Simulation summary

| formula | symmetry | case | theory | remark | result | expt. |
|---|---|---|---|---|---|---|
| VRh | Pm-3m | - | PET-OMat-S (machine-learned potential) | doubtful: the cell is unstable against strain in DFT | second-order elastic constant C11 30.68 GPa; second-order elastic constant C12 260.0 GPa; second-order elastic constant C44 70.13 GPa | - |
| MgLa2GeO6 | R-3 | +1% uniaxial strain along [11-20] | HSE12+SOC | - | σ (uniaxial, tension positive) 2.526 GPa | - |
| KLi2AsBr6 | R-3 | - | GAM | - | computed E_gap 3.13 eV | - |
| Sn2Co2Ge | No. 164 | on the lattice of Co2Al2Ge | r2SCAN | - | mean nearest-neighbor separation 2.402 Å; mean bond length between the Sn site and its 11 nearest neighbours 2.642 Å | - |
| Al2La2SeS3 | No. 8 | - | PBEsol | doubtful: the gap is so narrow that the bands may be crossed or inverted | computed E_gap 0.13 eV | - |
| ZnHg2Mg3S6 | No. 156 | - | optB88-vdW | - | harmonic mean of the directional hole effective masses 0.332 m0 | - |
| ZnSbP | No. 156 | on the lattice of HgSbP | optB88-vdW | without LO-TO splitting | highest optical phonon frequency at Γ 325 1/cm | - |
| Na2FrAsS4 | No. 121 | +2.25% biaxial strain in the (100) plane | r2SCAN | - | volume per atom 30.0 Å3/atom | - |
| Pt2ZnSi2 | No. 12 | - | HSE12 | without LO-TO splitting | highest optical phonon frequency at Γ 459 1/cm | - |
| AlFe2Ge | No. 123 | - | PET-OMat-S (machine-learned potential) | without LO-TO splitting | highest optical phonon frequency at Γ 365 1/cm | - |
| AlSc3GeO8 | No. 8 | - | HSE06 | - | computed Eg^dir 5.291 eV | - |
| CuAu-ordered AlGaN2 | No. 115 | at 6 GPa | r2SCAN | - | computed E_gap 3.58 eV | - |
| Bi4Se3STe2 | No. 6 | - | r2SCAN | doubtful | harmonic mean of the directional hole effective masses 0.426 m0 | - |
| Ta4WMo | Amm2 | - | PBEsol | - | longitudinal wave velocity of the polycrystalline aggregate 4.505 km/s; isotropic aggregate VS 2.135 km/s; Debye characteristic temperature from elastic data 279.1 K | - |
| RuRhTa2 | No. 123 | on the lattice of Ta2RhCo | PBEsol | - | ab-plane ρ × λ 5.158 10⁻¹⁶ Ω m²; ρλ figure of merit for c-axis transport 7.790 10⁻¹⁶ Ω m² | - |
| Ga12Ru3Fe | No. 38 | - | r2SCAN+rVV10 | - | harmonic mean of the directional hole effective masses 0.413 m0; alloy formation enthalpy from the P42/mnm parent compounds FeGa3 and RuGa3 4.575 meV/atom | - |
| TiZrHfTe6 | No. 156 | - | PBEsol+DMFT | - | long-time d-shell moment in the paramagnet (maximum over sites) 0.058 μB; maximum short-time (τ = 0) d-shell moment 1.453 μB; quasiparticle mass enhancement 1.045 | - |
| CaF2-type NiSi2 | - | - | CHGNet 0.3.0 (machine-learned potential) | without LO-TO splitting | highest optical phonon frequency at Γ 62 1/cm | - |
| AgAuCuZn | Pmmm | - | r2SCAN | - | volume per atom 15.0 Å3/atom | - |
| RuPdZn2 | Fm-3m | - | HSE06 | - | density of states N(E) averaged over approximately EF ± 0.2 eV 0.527 states/eV per atom; average electron speed at the Fermi level 6.518 10⁵ m/s; modulus of rigidity (Hill average) 78.39 GPa; aggregate Young's modulus Y (VRH) 204.5 GPa; second-order elastic constant C11 242.0 GPa; second-order elastic constant C12 140.6 GPa | - |
| NaRbBr2 | No. 129 | - | r2SCAN | - | heat of formation -1.91 eV per atom | - |
| Ti2ZrHfN4 | No. 47 | - | PET-MAD-S 1.6 (machine-learned potential) | - | heat of formation -1.92 eV per atom | - |
| antifluorite K2Te | - | +4.5% uniaxial strain along [001] | r2SCAN-L | - | volume per atom 45.7 Å3/atom | unstrained K2Te (Fm-3m): volume 46.50 Å³/atom (diffraction) |
| In3Pd2Au | No. 123 | - | PBEsol | - | lowest zone-centre optic mode frequency (negative when imaginary) 45.90 1/cm; phonon-limited basal-plane resistivity at 300 K 13.90 μΩ·cm; ρph(300 K) along c 18.00 μΩ·cm; electron-phonon coupling constant λ 0.526; mean free path le of conduction electrons at 300 K 8.224 nm | - |